BeNaSb in P4/nmm, tetragonal; SevenNet-0 (machine-learned potential); volume per atom 22.1 Å³ per atom [measured: BeNaSb (P63/mmc): volume 23.10 Å³/atom (diffraction)]
Cu2S3 in R-3m, rhombohedral; PBEsol+DMFT; highest long-lived on-site d-electron moment in the paramagnetic (PM) phase 0.025 μ_B; maximum equal-time d-shell moment 0.558 μ_B; quasiparticle mass renormalization 1.017
BaIn6Al2 in P4/mmm; HSE03+SOC (remark: doubtful); D(E) averaged from about 0.2 eV below to about 0.2 eV above E_F 0.528 states/eV per atom
GaFe3Mn2S8 in R-3m, rhombohedral; PBEsol; volume per atom 15.8 Å³ per atom
Pb2Cd5Se7 in R3m, rhombohedral; r²SCAN; formation enthalpy -0.65 eV per atom
C16H10ZnN4O2 in P-1, +2.4% uniaxial strain along [100]; rVV10 (remark: doubtful: the cell isn't fully relaxed); harmonic mean of the directional hole effective masses 2.941 m_0; E_strain 0.072 meV per atom; uniaxial normal stress (compression negative) 0.086 GPa
ZnCu2Au6 in Fmmm, orthorhombic; PBEsol; calculated energy gap 0.00 eV
Cu2SiSe2S in Cmc21, orthorhombic; PBEsol; harmonic mean of the directional hole effective masses 0.617 m_0
Pt2Si in Fm-3m, cubic; PET-OMat-S (machine-learned potential); volume per atom 15.7 Å³ per atom [measured: Pt2Si (I4/mmm): volume 15.49 Å³/atom (diffraction)]
Cs2PtSb2 in Cmcm; TASK; electron effective mass 0.74 m_0
Ga6Ca4O12S in I-43m, cubic; SevenNet-l3i5+D3(BJ) (machine-learned potential); formation enthalpy -2.26 eV per atom
Al3Rh5 in Cmmm, orthorhombic, ε_biax = +2% in the (010) plane; HSE12; D(E) averaged from about 0.2 eV below to about 0.2 eV above E_F 0.297 states/eV per atom; E_strain 12.75 meV per atom; avg. in-plane stress (+ = tension) 7.261 GPa
Ru2Sr2CP2 in C2/m, monoclinic; PET-OMat-S (machine-learned potential); G_VRH 41.36 GPa; Young's modulus (Voigt–Reuss–Hill average) 105.5 GPa; Poisson's ratio from the Hill-averaged bulk and shear moduli 0.276; polycrystalline P-wave velocity 4.890 km s⁻¹; isotropic aggregate V_S 2.721 km s⁻¹; elastic Debye temperature θ_D 337.1 K
L12 Pt3Fe, at p = 7.5 GPa; r²SCAN (remark: not the ground state); net magnetization 1.16 Bohr magnetons per atom [measured: Pt3Fe (disordered, Fm-3m) at ambient pressure: saturation moment per atom 1 μB (disordered by plastic deformation, 24.9 at.% Fe)]
CoMnP in P-62m, hexagonal, keeping the MnRhP lattice; HSE06; calculated energy gap 0.00 eV
Cu4Co3IrTe8 in R-3m; PBEsol; lowest optical phonon frequency at Γ (imaginary shown as negative) -57.99 cm^-1
SnSrCs2GeTe4 in Cm, monoclinic; GW (G0W0@r2SCAN); calculated min. direct gap 1.674 eV
BaAuSn3 in I4mm, -2% biaxial strain in the (001) plane; HSE06; D(E) averaged from about 0.2 eV below to about 0.2 eV above E_F 0.204 states/eV per atom
NaK2SbO4 in I-4, tetragonal; r²SCAN; volume per atom 18.1 Å³ per atom
AlIn2P3 in C2/m, monoclinic, ε_biax = +1.5% in the (001) plane; r²SCAN; volume per atom 20.1 Å³ per atom
MnYCu2Se4 in I-42m, tetragonal; HSE06; calculated energy gap 0.00 eV
Mn5VTa4 in P4/mmm, tetragonal, ε_biax = +2% in the (001) plane; PBEsol; D(E) averaged from about 0.2 eV below to about 0.2 eV above E_F 0.342 states/eV per atom; E_strain 18.07 meV per atom; avg. in-plane stress (+ = tension) 10.43 GPa
Ta4As5 in I4/m; PBEsol; volume per atom 18.2 Å³ per atom
GaCo6MgC2 in Fm-3m, cubic, uniaxially strained by -3% along [111]; r²SCAN; D(E) averaged from about 0.2 eV below to about 0.2 eV above E_F 0.490 states/eV per atom; spin polarization near the Fermi level 26.74 %; highest spin magnetic moment among all atomic sites 0.949 μ_B